{"formula": "orthorhombic K2Hf2O5", "sg": "#52", "xc": "DFT (r2SCAN)", "pressure coefficient of the band gap dE_g/dP [meV/GPa]": 8.8, "calculated V(dE_g/dV) [eV]": -0.80, "calculated derivative of the smallest direct gap with respect to ln V [eV]": -0.98, "incompressibility K [GPa]": 90.9}
{"formula": "orthorhombic LaBi2TaO7", "sg": "#74", "xc": "DFT (r2SCAN)", "pressure coefficient of the band gap dE_g/dP [meV/GPa]": 7.9, "calculated V(dE_g/dV) [eV]": -1.10, "calculated derivative of the smallest direct gap with respect to ln V [eV]": -0.54, "incompressibility K [GPa]": 138}
{"formula": "VP2O7", "sg": "Fdd2", "xc": "r2SCAN+U", "pressure coefficient of the band gap dE_g/dP [meV/GPa]": -74.7, "calculated V(dE_g/dV) [eV]": 3.23, "calculated derivative of the smallest direct gap with respect to ln V [eV]": 3.20, "volume scaling exponent of the magnetic moment": 0.10, "incompressibility K [GPa]": 43.2}
{"formula": "PbVO2(PO4)", "sg": "P21/c", "xc": "DFT (r2SCAN)", "pressure coefficient of the band gap dE_g/dP [meV/GPa]": -43.9, "calculated V(dE_g/dV) [eV]": 3.17, "calculated derivative of the smallest direct gap with respect to ln V [eV]": 3.27, "incompressibility K [GPa]": 72.1}
{"formula": "monoclinic SrMn2F6", "sg": "#12", "xc": "r2SCAN+U", "pressure coefficient of the band gap dE_g/dP [meV/GPa]": 1.7, "calculated V(dE_g/dV) [eV]": -0.09, "calculated derivative of the smallest direct gap with respect to ln V [eV]": 0.32, "volume scaling exponent of the magnetic moment": 0.01, "incompressibility K [GPa]": 51.4}
{"formula": "monoclinic ZrSnS4", "sg": "#12", "xc": "r2SCAN+rVV10", "pressure coefficient of the band gap dE_g/dP [meV/GPa]": -159, "calculated V(dE_g/dV) [eV]": 4.11, "calculated derivative of the smallest direct gap with respect to ln V [eV]": 3.07, "incompressibility K [GPa]": 25.9}
{"formula": "CsSCN", "sg": "Pnma", "lab value": "bulk modulus = 13.2 GPa (adiabatic)", "xc": "r2SCAN+rVV10", "pressure coefficient of the band gap dE_g/dP [meV/GPa]": -89.2, "calculated V(dE_g/dV) [eV]": 1.45, "calculated derivative of the smallest direct gap with respect to ln V [eV]": 1.25, "incompressibility K [GPa]": 16.3}
{"formula": "orthorhombic Cu3InO6", "sg": "#65", "xc": "DFT (r2SCAN)", "pressure coefficient of the band gap dE_g/dP [meV/GPa]": -2.4, "calculated V(dE_g/dV) [eV]": 0.46, "calculated derivative of the smallest direct gap with respect to ln V [eV]": 0.46, "volume scaling exponent of the magnetic moment": 0.02, "incompressibility K [GPa]": 188}
{"formula": "MgS2O7", "sg": "P-1", "xc": "DFT (r2SCAN)", "pressure coefficient of the band gap dE_g/dP [meV/GPa]": 88.3, "calculated V(dE_g/dV) [eV]": -2.84, "calculated derivative of the smallest direct gap with respect to ln V [eV]": -2.84, "incompressibility K [GPa]": 32.2}
{"formula": "monoclinic CuSnF5", "sg": "#15", "xc": "DFT (r2SCAN)", "pressure coefficient of the band gap dE_g/dP [meV/GPa]": 0.4, "calculated V(dE_g/dV) [eV]": -0.01, "calculated derivative of the smallest direct gap with respect to ln V [eV]": -0.08, "incompressibility K [GPa]": 23.7}
{"formula": "triclinic C9H11BO4", "sg": "#2", "xc": "r2SCAN+rVV10", "pressure coefficient of the band gap dE_g/dP [meV/GPa]": -103, "calculated V(dE_g/dV) [eV]": 1.42, "calculated derivative of the smallest direct gap with respect to ln V [eV]": 1.24, "incompressibility K [GPa]": 13.8}
{"formula": "monoclinic In2GeS4", "sg": "#12", "xc": "DFT (r2SCAN)", "pressure coefficient of the band gap dE_g/dP [meV/GPa]": -37.1, "calculated V(dE_g/dV) [eV]": 2.12, "calculated derivative of the smallest direct gap with respect to ln V [eV]": 4.34, "incompressibility K [GPa]": 57.1}